First-principles data

| formula | symmetry | system | theory | remark | calculated band-gap energy [eV] | measured |
|---|---|---|---|---|---|---|
| C4H4Cl2HgN2 | C2/c | - | HSE06+D3(BJ) | - | 3.53 | - |
| WCrZr10 | P-1 | +1.6% biaxial strain in the (001) plane | DFT-HSE06 | - | 0.00 | - |
| K5AgO2Te | P4/mmm | - | GW (G0W0 from HSE06) | - | 3.14 | - |
| Ni2UP2O10 | P-1 | - | DFT-HSE06 | - | 3.73 | - |
| Sb4S3Se2Te | P3m1 | - | HSE06+D3(BJ) | - | 0.69 | - |
| Y3Al9N2 | P-3m1 | on the lattice of Al9In3N2 | PBEsol+SOC | - | 0.00 | - |
| PtF4 | I41md | -0.75% uniaxial strain along [110] | DFT-HSE06 | - | 3.39 | - |
| Rh2FeS4 | P-1 | -1% uniaxial strain along [001] | PBEsol+DMFT | - | 0.00 | - |
| chalcopyrite CdGeAs2 | - | +0.75% biaxial strain in the (110) plane | DFT-HSE06 | - | 0.48 | unstrained CdGeAs2 (chalcopyrite, I-42d): band gap 0.53 eV (298 K) |
| SrHOCl | C2/m | - | DFT-HSE06 | - | 6.39 | - |
| Ca3GeO | Imma | +1% uniaxial strain along [100] | vdW-DF-cx | doubtful: the gap is so narrow that the bands may be crossed or inverted | 0.09 | Ca3GeO (Imma): optical gap 0.8 eV (from a Tauc plot for a direct gap, at room temperature, by diffuse reflectance, on a pressed powder) |
| MgMn2O8 | P-3m1 | - | HSE06+D3(BJ) | - | 2.84 | - |
| As4Te3 | R-3m | - | TM | - | 0.00 | - |
| Zr4HfAlN6 | C2/m | -0.5% biaxial strain in the (001) plane | HISS | - | 0.00 | - |
| GaLu3O | Pm-3m | - | TM | - | 0.00 | - |
| ScNaTe2 | P63/mmc | - | DFT-r2SCAN | - | 0.96 | ScNaTe2 (R-3m): band gap 1.2 eV (powder, optical absorption) |
| Ba3MgTa2Se9 | P-3m1 | - | r2SCANh | - | 0.66 | - |
| Cd2TaN3 | C2/m | +2.4% uniaxial strain along [100] | DFT-PBEsol | - | 1.16 | - |
| Co2Nb2SiGe | P-4m2 | - | DD-r2SCANH | - | 1.38 | - |
| Bi2SrO6 | P-31m | +2% uniaxial strain along [11-20] | MS1 | - | 1.48 | unstrained Bi2SrO6 (P-31m): optical gap 1.93 eV (diffuse reflectance) |
| Pb2AcNaS4 | Fmmm | - | DFT-HSE06 | - | 1.45 | - |
| Mo5Ge3 | I4/mcm | -1.5% uniaxial strain along [110] | DFT-HSE06 | - | 0.00 | unstrained Mo5Ge3 (I4/mcm): band gap 0 eV (metallic, no gap) |
| Cs2La2TeSe3 | P3m1 | +1% biaxial strain in the (11-20) plane | GW (G0W0 from HSE06) | - | 2.83 | - |
| B11 AuTi | - | - | AM05 | - | 0.00 | - |